{"formula": "2H-AgAlO2", "case": "Pt-for-Al substitution, substituted fraction x = 1/8", "xc": "HSE", "remark": "doubtful: the moment doesn't fit the electron count, so bands are partly filled on this k-mesh", "theoretical largest eigenvalue gap in the neighborhood of the Fermi level [eV]": 2.113, "theoretical occupied-unoccupied gap [eV]": 0.000, "total magnetization of the cell [μB]": 0.778, "largest atomic spin magnetic moment [μB]": 0.262, "measured": "AgAlO2 (Pna21): optical gap = 2.8 eV (give or take 0.1, at an unstated temperature, by diffuse reflectance, on a powder)"}
{"formula": "MnAl2Ge", "sg": "Cmcm, orthorhombic", "case": "(001) facet, 15.7-Å-thick slab", "xc": "HSE12", "theoretical E_gap [eV]": 0.00}
{"formula": "NbMoN", "sg": "P3m1", "xc": "r²SCAN", "density of states N(E) averaged over approximately E_F ± 0.4 eV [states/eV per atom]": 0.632}
{"formula": "Ba3NiO4", "sg": "R-3c, rhombohedral", "case": "Na-for-Ni substitution, substituted fraction x = 1/4", "xc": "GGA-PBEsol", "theoretical largest eigenvalue gap in the neighborhood of the Fermi level [eV]": 1.318, "theoretical occupied-unoccupied gap [eV]": 0.000}
{"formula": "Mn4NiAuN2", "sg": "P-6m2, hexagonal", "case": "(11-20) facet, 5.6-Å-thick slab", "xc": "HSEsol", "net magnetization [μB per atom]": 1.94}
{"formula": "Sc3CoZn2", "sg": "P4/mmm", "case": "neutral Sc vacancy (next to 4 Co, 6 Sc and 4 Zn), 24-atom cell", "xc": "GGA-PBEsol", "density of states N(E) averaged over approximately E_F ± 0.4 eV [states/eV per atom]": 0.850, "largest atomic spin magnetic moment [μB]": 0.000}
{"formula": "Cd4SeTe3", "sg": "Pm", "case": "neutral Cd vacancy (site 8 of 8), 32-atom cell", "xc": "GGA-PBEsol", "theoretical largest eigenvalue gap in the neighborhood of the Fermi level [eV]": 0.417, "theoretical occupied-unoccupied gap [eV]": 0.000}
{"formula": "Bi6Se4S2Te3", "sg": "Cm, monoclinic", "xc": "PET-OMat-S+D3(BJ) (machine-learned potential)", "cell volume per atom [Å³ per atom]": 29.4}
{"formula": "CuMn2Ge2", "sg": "P2/c, monoclinic", "case": "Ga-for-Ge substitution (6-fold site), substituted fraction x = 1/12", "xc": "GGA-PBEsol", "density of states N(E) averaged over approximately E_F ± 0.4 eV [states/eV per atom]": 0.587, "spin polarization P close to the Fermi level [%]": -6.37, "total magnetization of the cell [μB]": 20.2, "largest atomic spin magnetic moment [μB]": 1.879}
{"formula": "NbMoAlC", "sg": "P63mc, hexagonal", "case": "Ti-for-Mo substitution, substituted fraction x = 1/8", "xc": "GGA-PBEsol", "substitution energy E_sub [eV]": -1.45}
{"formula": "Pd12Ag3Cu", "sg": "P4/mmm, tetragonal", "xc": "BEEF-vdW", "density of states N(E) averaged over approximately E_F ± 0.4 eV [states/eV per atom]": 0.965}
{"formula": "hexagonal WC", "sg": "P-6m2", "case": "Pb substituting for W, 1 in 18", "xc": "optB88-vdW", "density of states N(E) averaged over approximately E_F ± 0.4 eV [states/eV per atom]": 0.205}
{"formula": "Sc2Ti2Sn2O", "sg": "I4/mmm, tetragonal", "xc": "r²SCAN+rVV10+SOC", "density of states N(E) averaged over approximately E_F ± 0.4 eV [states/eV per atom]": 0.825}
{"formula": "Ti2Mn3PdCd2", "sg": "Fmmm, orthorhombic", "xc": "GGA-PBEsol", "remark": "doubtful", "density of states N(E) averaged over approximately E_F ± 0.4 eV [states/eV per atom]": 0.730, "spin polarization P close to the Fermi level [%]": -66.62, "largest atomic spin magnetic moment [μB]": 2.442}
{"formula": "BeZn2Te3", "sg": "P3m1, trigonal", "xc": "HSE", "E_form [eV/atom]": -0.54}
{"formula": "TlSe-type InGaTe2", "case": "Pb-for-In substitution, substituted fraction x = 1/8", "xc": "GGA-PBEsol", "theoretical occupied-unoccupied gap [eV]": 0.000}
{"formula": "ScNbGe", "sg": "I4/mmm, tetragonal", "case": "neutral Ge antisite on the Sc site, 30-atom supercell, elemental reference states", "xc": "r²SCAN", "E_form [eV]": 2.69}
{"formula": "Ba2LaRuO6", "sg": "P-1, triclinic", "case": "neutral La antisite on the Ba site, 30-atom supercell, elemental reference states", "xc": "GGA-PBEsol", "remark": "not the ground state", "E_form [eV]": -1.35}
{"formula": "Mg4MnCd3S4Te4", "sg": "Cm, monoclinic", "xc": "r²SCAN", "CBM effective mass [mₑ]": 0.22}
{"formula": "CaGaAl2", "case": "(001)-oriented slab, thickness ≈ 11 Å, indices referred to the ordered cell, In substituted for the outermost Al", "xc": "r²SCAN", "remark": "doubtful", "density of states N(E) averaged over approximately E_F ± 0.2 eV [states/eV per atom]": 0.418}
{"formula": "Hf2SnS4Se2", "sg": "Cm, monoclinic", "case": "free-standing 2D crystal, 2L", "xc": "GLLB-SC", "theoretical lowest direct bandgap [eV]": 2.144}
{"formula": "V12Ge3As", "sg": "Fm-3, cubic", "xc": "PET-OMat-S (machine-learned potential)", "cell volume per atom [Å³ per atom]": 13.5}
{"formula": "Ac3O4I", "sg": "P4/mmm, tetragonal", "case": "neutral interstitial O, supercell size: 32 atoms", "xc": "revPBE0", "theoretical largest eigenvalue gap in the neighborhood of the Fermi level [eV]": 3.282, "theoretical occupied-unoccupied gap [eV]": 3.282}
{"formula": "La2InBi5", "sg": "Cmmm, orthorhombic", "case": "Ag-for-In substitution, substituted fraction x = 1/4", "xc": "r²SCAN+SOC", "density of states N(E) averaged over approximately E_F ± 0.4 eV [states/eV per atom]": 0.599}